Calculated properties

formula, symmetry, case, functional, remark, computed lowest direct band-gap energy E_dir [eV], observed
SnTi2Ba3O9, Pmm2, -, HSE, -, 3.879, -
iodine trifluoride, Cmc21, [001]–[010] shear strain: +3%, rev-vdW-DF2, -, 1.780, -
B4PN3, P-43m, -, PBE0, -, 3.613, -
trigonal Ge2Bi2Te5, -, -, r2SCAN+rVV10, -, 0.793, -
lithium hydride, Fm-3m, biaxially strained by -1% in the (001) plane, HSE06@PBE, -, 3.910, -
CdI2-type hafnium diselenide, -, -, LDA, doubtful: the gap is so narrow that the bands may be crossed or inverted, 1.254, "smallest direct gap 2.02 eV (1T, reflectivity)"
ZnInSiN3, Cc, -, GLLB-SC, -, 3.079, -
SnPbI4, C2/m, -, r2SCAN+rVV10, -, 2.243, -
diamond cubic silicon, Fd-3m, -, GW (G0W0@PBE), -, 3.167, "smallest direct gap 3.4 eV (diamond, approximate)"
Ga2Al2SbAs3, Pm, -, HSE06@PBE, -, 1.263, -
SnPbTe2, R-3m, -, PBE+SOC, doubtful: the gap is so narrow that the bands may be crossed or inverted, 0.137, -
magnesium metasilicate, R3c, -, GW (G0W0@PBE), -, 8.294, "MgSiO3 (enstatite, Pbca): band gap 8.8 eV (300 K, normal-incidence specular reflectance)"
AlGaB2N4, P3m1, 8 GPa, LDA, -, 2.771, -
TiZr2GeO8, Cm, 5 GPa, B3LYP, -, 5.495, -
SnZrS4, -, "2D form, uniaxial strain ε_yy = +1%, y in-plane and ⊥ shortest lattice vector", HSE, -, 1.739, -
beta-Li3PO4, Pmn21, "+2.4% uniaxial strain along [001], other dimensions held", HSE06@PBE, -, 7.619, "unstrained Li3PO4 (γ, Pnma): band gap 8.0 eV (single crystal)"